PBE0-1/3 gives ordered AlP₀.₅As₀.₂₅Sb₀.₂₅ (Pmm2) (at 2 GPa) a calculated bandgap energy of 2.1 eV.
HISS predicts that Sc₂PdPtZn (Cm) has a near-Fermi-level density of states (DOS, window half-width ≈ 0.4 eV) of 0.440 states/eV per atom and a mixing enthalpy with respect to Immm Sc₂Pd₂Zn and Immm Sc₂Pt₂Zn of -8.941 meV atom⁻¹.
optB88-vdW predicts that Ta₃Cu₂ (I4/mmm) (at 4 GPa) has a volume per atom of 16 Å³/atom.
r²SCAN predicts that BaCdF₄ (Cmc2₁) (on the lattice of BaMgF4) has a static dielectric constant ε_0 of 8.
WC predicts that CaCdCu₄O₆ (Pmm2) has a near-Fermi-level density of states (DOS, window half-width ≈ 0.4 eV) of 0.291 states/eV per atom.
r²SCAN predicts that BaCu₂As₂ (P4/nmm) (+3.6% shear strain between [001] and [100]) (remark: without LO-TO splitting) has a highest optical phonon frequency at Γ of 192 1/cm.
rSCAN predicts that AlAsSiSe (P3m1) (remark: doubtful) has a CBM effective mass of 0.52 m0.
HISS gives ordered BaAl₀.₅Ga₁.₅Te₄ (P4̄2m) a CBM effective mass of 0.27 m0.
AM05 predicts that 4H-SiC (+3% biaxial strain in the (10-10) plane) has a volume per atom of 11 Å³/atom. In experiments on unstrained SiC (R3m), the volume is 10.35 Å³/atom (diffraction).
vdW-DF3-opt2 predicts that NaBO₂ (Cmc2₁) (-3% uniaxial strain along [010]) has a volume per atom of 13 Å³/atom. In the lab, unstrained NaBO2 (R-3c) shows a volume of 11.08 Å³/atom (diffraction).
r²SCAN gives ZrO2 (P42/nmc) (+2% uniaxial strain along [100]) (remark: without LO-TO splitting) a highest optical phonon frequency at Γ of 646 1/cm. As measured, unstrained ZrO2 (tetragonal, P42/nmc) has a highest zone-centre phonon of 648 cm⁻¹ (powder, Raman spectroscopy).
GGA-PBEsol gives SrCa₂S₃ (P3̄m1) a C13 of 38.04 GPa, a C33 of 100.2 GPa, a C44 of 47.25 GPa, a Hill-averaged Poisson ratio of 0.228, a v_L (polycrystal) of 5.992 km s⁻¹ and a transverse elastic wave velocity in the polycrystal of 3.555 km s⁻¹.
HSEsol gives Pd₇Sn (Fm3̄m) (remark: without LO-TO splitting) a highest optical phonon frequency at Γ of 233 1/cm.
LDA gives HfScAu₈Zn₂ (P1̄) (at 4.5 GPa) a near-Fermi-level density of states (DOS, window half-width ≈ 0.4 eV) of 0.318 states/eV per atom.
r²SCAN gives Y₂S₂Se (Immm) a hole effective mass (harmonic mean over directions) of 0.703 m0.
rVV10 predicts that Zr₃S₄Se₂ (P3m1) has a volume per atom of 24 Å³/atom.
PET-OMAD-S (machine-learned potential) predicts that GaAs₂ (Pa3̄) has a v_L (polycrystal) of 4.012 km s⁻¹, a transverse elastic wave velocity in the polycrystal of 1.964 km s⁻¹ and a θ_D from the mean sound velocity of 241.7 K.
HSE gives TiSiC₂ (P4̄m2) a calculated bandgap energy of 1.5 eV.
GGA-PBEsol gives Ba₂TiS₂Te₂ (I4/mmm) (on the lattice of Ba2ZrS2Te2) a near-Fermi-level density of states (DOS, window half-width ≈ 0.2 eV) of 0.271 states/eV per atom.
r2SCAN+SOC gives cotunnite HfO₂ (Pnma) (+1.2% biaxial strain in the (001) plane) a calculated smallest direct gap of 3.952 eV. Experimentally, unstrained HfO2 (phase not stated) has a smallest direct gap of 5.9 eV.
HSE gives ordered Y₂Al₀.₅Ga₀.₅Si₂ (C2/m) a bulk modulus B of 89 GPa.
GGA-PBEsol gives PbTi₂SnO₆ (Amm2) a hole effective mass (harmonic mean over directions) of 0.525 m0, an arithmetic mean of the Voigt and Reuss shear moduli of 40.53 GPa, a Young's modulus (Voigt–Reuss–Hill average) of 102.2 GPa, a Hill-averaged Poisson ratio of 0.261 and a v_L (polycrystal) of 4.365 km s⁻¹.
r2SCAN+D3(BJ)-ATM gives PdAlSn (F4̄3m) a near-Fermi-level density of states (DOS, window half-width ≈ 0.2 eV) of 0.301 states/eV per atom and an average Fermi velocity of 11.14 10⁵ m/s.
MN15-L predicts that Ca₂Cd₃Se₄Te (Cm) has a CBM effective mass of 0.34 m0.